r2SCAN predicts that Ca3SiO (#74) has a volume of 20.7 Å3/atom. When Ca3SiO (Pnma) is measured, the volume is 20.98 Å³/atom (diffraction). PBEsol predicts that La2LuAlO6 (#148) (remark: doubtful: it includes the strain energy of another functional's geometry) has an enthalpy of formation of -3.52 eV per atom.